Computed values

monoclinic Nb7TaC8 (P2/m), +2% isotropic strain within the (001) plane
functional: PET-OMat-S (machine-learned potential)
volume per atom: 12 Å3/atom

cassiterite (SnO2)
functional: DFT-PBE
volume per atom: 13 Å3/atom
measured: volume 11.92 Å³/atom (diffraction)

monoclinic Ti4GeSi7 (C2)
functional: PET-MAD-S 1.6 (machine-learned potential)
volume per atom: 14 Å3/atom

trigonal Hf3S4Se2 (P-3m1), +1% isotropic strain within the (0001) plane
functional: rev-vdW-DF2
volume per atom: 23 Å3/atom